formula & symmetry & theory & result & lab value \\
\hline
melilite-type Sr₂CdGe₂OS₆ & - & DFT (r2SCAN) & cohesive energy 4.15 eV per atom & - \\
triclinic ruthenium tetraphosphide & - & vdW-DF3-opt2 & volume per atom 15.6 Å³ per atom & volume = 15.44 Å³/atom (diffraction) \\
orthorhombic Ba₃ThSe₇ & No. 44 & HSE06+D3 & theoretical energy gap 1.69 eV & - \\
delta-aluminum oxide hydroxide & No. 31 & DFT (PBEsol) & bulk elastic modulus 177 GPa & bulk modulus = 152 GPa (powder, static compression) \\
AuIn2 & Fm-3m & r2SCAN+D3 & elastic stiffness constant C33 101 GPa; elastic stiffness constant C44 26.3 GPa; elastic stiffness constant C66 26.3 GPa & - \\
inverse spinel magnesium indium sulfide & No. 74 & optB88-vdW & a 7.703 angstrom; b-axis lattice constant 7.627 angstrom; unit-cell edge length c 10.790 angstrom & - \\
cubic zirconium oxide & No. 225 & r2SCAN+D4 & NAC-corrected ω_max at Γ 669 1/cm; wavenumber of the LO mode at the zone centre 669 1/cm & zone-centre LO phonon = 680 cm⁻¹ (fluorite) \\
perovskite KNiF3 & Pm-3m & revTPSS & bulk elastic modulus 82 GPa & bulk modulus = 85.07 GPa (perovskite, 298 K, adiabatic, ultrasonic pulse) \\
triclinic Na₂Be₄(B₂O₅)(BO₃)₂ & No. 1 & DFT (PBE) & volume per atom 9.9 Å³ per atom & - \\
orthorhombic RbCuZrSe₃ & No. 63 & DFT (PBE) & a 3.932 angstrom; b-axis lattice constant 15.603 angstrom; unit-cell edge length c 10.248 angstrom & a = 3.895 Å (single crystal, 293 K, single-crystal X-ray diffraction, on the paper's own axes) \\
Na7Co2O6 & C2/c & AM05 & spin contribution to the Co magnetic moment 2.33 μ_B; spin contribution to the O magnetic moment 0.27 μ_B & - \\
hexagonal Nd₃Ga₃Ge₂O₁₀S₃ & No. 190 & RPBE & enthalpy of formation -1.97 eV per atom & - \\